DFT results

Formula, Symmetry, Case, Method, Remark, Result, expt.
orthorhombic MgSiN2, Pna21, +2.4% uniaxial strain along [010], DFT-r2SCAN, without LO-TO splitting, top zone-centre optical mode 964 cm-1, "unstrained MgSiN2 (wurtzite-derived orthorhombic, Pna21): highest zone-centre phonon = 1026 cm⁻¹ (powder, Raman)"
rhombohedral perovskite KNbO₃, -, -1% isotropic strain within the (0001) plane, DFT (LDA), -, calculated bandgap energy 1.90 eV, -
KRbMn₂O₃, No. 166, pressurized to 3 GPa, DFT-PBE, doubtful, largest single-site spin moment (m_max) 3.061 μB, -
LiMn₂S₄, No. 227, -1.5% [110] uniaxial strain, DFT-PBE, -, magnetization M 0.72 μ_B/atom, -
Na₃BaLuSe₄, No. 215, +1.5% [001] uniaxial strain, PET-MAD-S 1.6 (machine-learned potential), -, strain energy Es 0.546 meV per atom; applied uniaxial stress (σ > 0 for tension) 0.344 GPa, -
Zr2WVO8, Cmmm, -, DFT-PBEsol, -, volume 11.8 Å³ per atom, -
Zr4Co7Ge6, Im-3m, "+1.6% biaxial strain in the (001) plane, other dimensions held", DFT (LDA), -, "near-Fermi-level density of states (DOS, window half-width ≈ 0.4 eV) 0.542 states/eV per atom", -
ordered CuSe₀.₅Te₀.₅, No. 187, "+1.6% [0001] uniaxial strain, lateral dimensions fixed", DFT (LDA), without LO-TO splitting, top zone-centre optical mode 185 cm-1, -
Ag₃CuCl₄, No. 166, -, DFT (LDA), -, heat of formation -0.50 eV per atom, -
H2MnO2, -, "sheet, +2% biaxial strain in its plane", PBE+D2, -, electron affinity (EA) 1.82 eV, -
O3-NaCoO2, R-3m, at 5 GPa, DFT-PBE, -, calculated lowest direct bandgap 1.022 eV, -
ordered Hg₀.₂₅Mg₀.₇₅S₀.₅Se₀.₅, No. 25, -, DFT-PBEsol, -, me* 0.18 m₀, -
ordered In₀.₂₅Al₀.₇₅Sb, No. 38, in the unit cell of GaAl₃Sb₄, PET-MAD-S 1.6 (machine-learned potential), without LO-TO splitting, top zone-centre optical mode 337 cm-1, -
ordered Hf₀.₂₅Ti₀.₇₅O₂, No. 12, "+1.5% [001] uniaxial strain, lateral dimensions fixed", DFT-PBE, doubtful, me* 0.99 m₀, -
Ge₂Sn, No. 164, -, PET-OMAD-S (machine-learned potential), without LO-TO splitting, top zone-centre optical mode 253 cm-1, -
Mg₂PdZn, No. 123, -1% [110] uniaxial strain, DFT-PBE, -, "near-Fermi-level density of states (DOS, window half-width ≈ 0.2 eV) 0.300 states/eV per atom; strain energy Es 0.506 meV per atom; applied uniaxial stress (σ > 0 for tension) -1.188 GPa", -